DFT results

## 15R-SiC (space group R3m)
PBEsol results
unit cell dimension a: 3.080 Å
lattice parameter c: 37.79 Å
ρ: 3.216 g/cc
mean NN distance: 1.886 Å
shortest C–neighbor distance in the first coordination shell: 1.885 Å
longest center-to-vertex distance in the C coordination polyhedron: 1.895 Å
measured: a = 3.08, c = 37.7 Å (15-layer polytype), density = 3.21 g/cm³ (15R)

## C6 Gd1 Ru12 (space group R-3m, #166)
PBE+U results
unit cell dimension a: 9.935 Å
lattice parameter c: 8.155 Å

## cinnabar-type mercuric telluride, at 2 GPa
r²SCAN results
unit cell dimension a: 4.514 Å
lattice parameter c: 10.23 Å
ρ: 9.053 g/cc
mean NN distance: 2.729 Å
shortest Hg–neighbor distance in the first coordination shell: 2.729 Å
longest center-to-vertex distance in the Hg coordination polyhedron: 2.729 Å
measured: HgTe (F-43m) at ambient pressure: density = 8.079 g/cm³ (single crystal, 290 K)

## Al1 Ga2 N4 Y1 (space group Pm, #6), (001) plane strained biaxially by +1.6%
PBEsol results
unit cell dimension a: 5.282 Å
b lattice parameter: 3.358 Å
lattice parameter c: 5.776 Å
ρ: 5.047 g/cc
mean NN distance: 1.954 Å
shortest Y–neighbor distance in the first coordination shell: 2.145 Å

## Hf2 Nb1 O8 Zr1 (space group Pmm2, #25), +0.75% uniaxial deformation along [100]
PBE results
unit cell dimension a: 3.622 Å
b lattice parameter: 3.580 Å
lattice parameter c: 10.41 Å
ρ: 8.234 g/cc
mean NN distance: 2.063 Å
shortest Nb–neighbor distance in the first coordination shell: 2.040 Å

## Al3 C3 Er2 V4 (space group Cmcm, #63)
PBE results
unit cell dimension a: 9.373 Å
b lattice parameter: 5.418 Å
lattice parameter c: 13.42 Å

## ErV2Fe10 (space group Immm)
PBE results
unit cell dimension a: 4.673 Å
b lattice parameter: 8.395 Å
lattice parameter c: 8.475 Å

## C5 Hf1 Nb4 (space group R-3m, #166), (0001) plane strained biaxially by +1.2%
PBE results
unit cell dimension a: 3.232 Å
lattice parameter c: 38.75 Å
ρ: 8.673 g/cc
mean NN distance: 2.260 Å
shortest Nb–neighbor distance in the first coordination shell: 2.242 Å
longest center-to-vertex distance in the Nb coordination polyhedron: 2.278 Å